Experimentally, SrS (Fm-3m) has a smallest direct gap of 4.83 eV (NaCl type, single crystal, 2 K, direct gap at X point). rock salt strontium sulfide was studied in GW (G0W0@PBE), where its theoretical lowest direct bandgap equals 4.516 eV. Pb4SnSeTe4 in R3m, no. 160 was studied in DFT (PBEsol), where its enthalpy of formation equals -0.38 eV/atom. Within RPBE, CoSi (cobalt monosilicide) in P63/mmc, no. 194 is found to have a density of states within about 0.2 eV of the Fermi energy of 0.832 states/eV per atom. In the lab, LaLuO3 (Pnma) shows an optical gap of 5.6 eV (at an unstated temperature, on a single crystal). LaLuO3 (lanthanum lutetium oxide) in P3m1, no. 156 was studied in HSE03, where its theoretical band-gap energy equals 5.45 eV.